Simulation summary

MgCrP (Pnma) by r2SCAN → ΔEf -0.51 eV atom⁻¹
RbCoH₃ (Pm3̄m) by r2SCAN → cell volume per atom 10.8 Å^3/atom
CdHfO3 (Pnma) by HSE06 → calculated electronic band gap 4.04 eV
TlCrF3 (I4/mcm) by r2SCAN+U → D_calc 6.77 g/cc, formation energy ΔEcp relative to the most competing phases 32 meV atom⁻¹
Cs3(N3)Se (P-421m) by r2SCAN → first-step O₂ uptake by mass 9.2 %
TlInSi2Se6 (P1) by r2SCAN+rVV10 → D_calc 5.15 g/cc, formation energy ΔEcp relative to the most competing phases 8 meV atom⁻¹, cohesion energy 3.66 eV atom⁻¹
VWO₄ (C2/m) by r2SCAN+rVV10 → net spin moment 0.33 Bohr magnetons per atom
ordered Rb₀.₅Li₀.₅Cl (Cmcm) by r2SCAN0 → net spin moment 0.00 Bohr magnetons per atom
K2PdC2 (P-3m1) by r2SCAN → calculated lowest direct bandgap 1.60 eV; vs experiment: smallest direct gap 2.55 eV (powder, diffuse reflectance)
NaCd₄As₃ (R3̄m) by PBE → net spin moment 0.00 Bohr magnetons per atom
beta-NaN₃ by r2SCAN+rVV10 → ΔEf -0.17 eV atom⁻¹; vs experiment: formation enthalpy 21.71 kJ/mol (298 K)
NpIr₂Ge₂ (C2/m) by r2SCAN → cell volume per atom 19.4 Å^3/atom